| Compound | Symmetry | Theory | Remark | Formation energy from the elements [eV atom⁻¹] | lab value |
|---|---|---|---|---|---|
| cementite-type Cr3C | - | LDA | doubtful: it includes the strain energy of another functional's geometry | -0.14 | - |
| SiSn | C222, #21 | r2SCAN | - | 0.43 | - |
| orthorhombic platinum silicide | - | PBEsol | - | -0.73 | formation enthalpy = -120 kJ/mol (298.15 K) |
| MnFeNi2 | P4/mmm | PBE | - | -0.02 | - |
| Pb3Si | P3m1, #156 | rVV10 | - | 0.46 | - |
| Ga2PSb | R3m, #160 | PET-MAD-S 1.6 (machine-learned potential) | - | -0.29 | - |
| ScBiFe2O6 | R3, #146 | r2SCAN | doubtful: it includes the strain energy of another functional's geometry | -2.11 | - |
| V3Al9Ge | P63/mmc, #194 | PBE | - | -0.16 | - |
| WMo3Te8 | Pmm2, #25 | LDA | doubtful: it includes the strain energy of another functional's geometry | -0.24 | - |
| V2TaWC4 | C2/m, #12 | PET-OMat-S (machine-learned potential) | - | -0.34 | - |
| VWO5 | Cc, #9 | PBE | - | -2.18 | - |
| W2Zr2SeTe7 | Pm, #6 | rev-vdW-DF2 | - | -0.42 | - |
| LiMgNdHg | F-43m, #216 | PBEsol | not the ground state | -0.23 | - |
| Ga5PAsSb3 | R3m | PBE+D3(BJ) | - | -0.16 | - |
| Li3La | Fm-3m, #225 | WC | - | 0.23 | - |
| HfTiN2 | C2/m, #12 | LAK | doubtful: it includes the strain energy of another functional's geometry | -1.81 | - |
| cubic zirconium mononitride | - | PBEsol | - | -1.97 | formation enthalpy = -365.5 kJ/mol, or -1.894 eV/atom (B1) |
| cadmium telluride | P63mc, #186 | PBE | doubtful: it includes the strain energy of another functional's geometry | -0.44 | CdTe (F-43m): formation enthalpy = -92.5 kJ/mol (single crystal, 298 K) |
| Sc2AlIn3N6 | P2/m, #10 | rSCAN | doubtful: it includes the strain energy of another functional's geometry | -0.82 | - |
| PbSi4C4Sn | P3m1, #156 | PET-OMat-S (machine-learned potential) | - | 0.29 | - |
| WReTe4 | P-6m2, #187 | LDA | doubtful: it includes the strain energy of another functional's geometry | 0.07 | - |
| ZrTiC2 | R-3m, #166 | PET-OMAD-S (machine-learned potential) | - | -0.88 | - |
| In4Te2SeS | P3m1, #156 | PET-OMat-S+D3(BJ) (machine-learned potential) | - | -0.38 | - |
| Al2AsBi | R3m | PET-OMAD-S (machine-learned potential) | - | -0.09 | - |